Calculated properties

r2SCAN gives orthorhombic tridymite (SiO2) (space group C2221) ((100) plane strained biaxially by +1%) a volume of 15 Å³ per atom. Experimentally, unstrained SiO2 (C2221) has a volume of 15.08 Å³/atom (diffraction).
rVV10 gives ZrPtS3Te (space group P3m1) (-0.5% biaxial strain in the (0001) plane) (remark: without LO-TO splitting) a highest optical phonon frequency at Γ of 308 cm⁻¹.